Task: estimate the r2SCAN result for Ti19C16O4 (P-3m1).
Answer: ΔHf -1.3 eV/atom

Task: estimate the LAK result for Ba20Ca20Mg19Si3P38 (Cm) (no spin).
Answer: ΔHf -1.2 eV/atom

Q: What does r2SCAN+rVV10 give for tetragonal CsIr2P2 (I4/mmm)?
A: The ΔHf is -0.8 eV/atom.

Task: estimate the PBEsol result for La4IrCd6Sn6 (Im-3m).
Answer: ΔHf -0.5 eV/atom

As measured, As2Se3 (P21/c) has a formation enthalpy of -85.9 kJ/mol (at 298 K, by fluorine combustion calorimetry).
Q: What does r2SCAN+D4 give for monoclinic As2Se3 (P21/c)?
A: The ΔHf is -0.1 eV/atom.

Q: What does r2SCAN give for orthorhombic AlZr3Si2Se3 (Pmmn)?
A: The ΔHf is -1.1 eV/atom.

Q: What does r2SCAN+rVV10 give for monoclinic K3NaZn12O14 (Pm)?
A: The ΔHf is -1.6 eV/atom.

Task: estimate the r2SCAN result for monoclinic Cu2Mg10Zn13Te24 (Pm).
Answer: ΔHf -0.7 eV/atom

Task: estimate the r2SCAN+rVV10 result for tetragonal HfZr2N3 (I4/mmm).
Answer: ΔHf -2.0 eV/atom

Q: What does r2SCAN give for orthorhombic FeBAs (Cmcm)?
A: The ΔHf is 0.1 eV/atom.

Q: What does r2SCANh give for Li5InAs2Te (I-4m2)?
A: The ΔHf is -0.9 eV/atom.

Task: estimate the r2SCAN result for trigonal Mg2Zn3Sb4O15 (P3c1).
Answer: ΔHf -1.8 eV/atom